First-principles data

MACE-MPA-0 (machine-learned potential) gives Li6MgO4 [P63mc, hexagonal] a Voigt–Reuss–Hill shear modulus of 30.84 GPa, an E_Hill of 82.07 GPa, a c11 of 117.3 GPa, a c12 of 81.99 GPa, a c13 of 38.80 GPa and a c33 of 172.7 GPa. GGA-PBE gives IrLi4O6Ru [C2, monoclinic] (+2.4% biaxial strain parallel to (010)) a total magnetic moment per atom of 0.25 Bohr magnetons per atom. r²SCAN predicts that Cd8Se3Te5 [Pm, monoclinic] (uniaxial strain ε = -3.6% along [010]) has a theoretical minimum direct band gap of 0.570 eV. HSEsol gives a sheet of Sb4S3Te3 (+2% biaxial strain in its plane) (remark: doubtful) a conduction band minimum below the vacuum level of 5.25 eV. GGA-PBE gives AlGaInP3 [Cm, monoclinic] (under 1 GPa) a volume per atom of 22.2 Å³/atom. GGA-PBEsol predicts that HgMnTe2 [P-3m1] (remark: doubtful) has a spin polarisation of the electronic states near the Fermi level of -19.49 %. PET-OMat-S (machine-learned potential) predicts that MoN2W [Pmm2, orthorhombic] has a formation energy from the elements of -0.31 eV/atom. GGA-PBEsol gives BInP2 [R3m, rhombohedral] (under 3 GPa) a lattice parameter along the a axis of 3.567 Å, a unit cell dimension c of 18.74 Å, a theoretical density of 4.525 g/cm3, an average distance from each atom to its closest neighbor of 2.100 Å, a shortest B–X distance (X in the first shell) of 1.923 Å and a distance from B to its farthest first-shell neighbor of 2.138 Å. r²SCAN predicts that HfMo2N3 [P-6m2, hexagonal] (+2.4% biaxial strain parallel to (0001)) has a lattice parameter along the a axis of 3.003 Å, a unit cell dimension c of 16.84 Å, a theoretical density of 10.41 g/cm3, an average distance from each atom to its closest neighbor of 2.217 Å, a shortest N–X distance (X in the first shell) of 2.205 Å and a distance from N to its farthest first-shell neighbor of 2.267 Å. optB88-vdW gives BiCuH4 [Cmmm, orthorhombic] (under 4 GPa) a density of states at the Fermi energy of 0.196 states/eV per atom. Experiment gives unstrained Se (grey, P3121) a density of 4.8 g/cm³ (298 K). Experiment gives unstrained Se (trigonal (A8), P3121) a = 4.364, c = 4.959 Å. PBE+D3(BJ) gives Se (elemental selenium) [P3121, trigonal] (uniaxial strain ε = -2% along [11-20]) a lattice parameter along the a axis of 4.054 Å, a unit cell dimension c of 5.157 Å, a theoretical density of 5.427 g/cm3, an average distance from each atom to its closest neighbor of 2.447 Å, a shortest Se–X distance (X in the first shell) of 2.445 Å and a distance from Se to its farthest first-shell neighbor of 2.451 Å. GGA-PBEsol gives AlGaInN3 [P3m1, trigonal] (remark: doubtful) a total (electronic + ionic) dielectric constant of 11.2. r²SCAN predicts that MnNi9PdPt [P4mm, tetragonal] has a volume per atom of 11.6 Å³/atom. GGA-PBEsol gives MoN6Nb2Ti3 [P4/mmm, tetragonal] a density of electronic states g(E) within roughly 0.4 eV on either side of the Fermi level of 0.500 states/eV per atom. MACE-MPA-0 (machine-learned potential) gives O9Ru2SnSr3 [Cmmm, orthorhombic] (+0.75% biaxial strain parallel to (001)) a volume per atom of 13.2 Å³/atom. In experiments on CdO (Fm-3m), the volume is 12.94 Å³/atom (diffraction). AM05 gives B1 cadmium(II) oxide a volume per atom of 13.1 Å³/atom.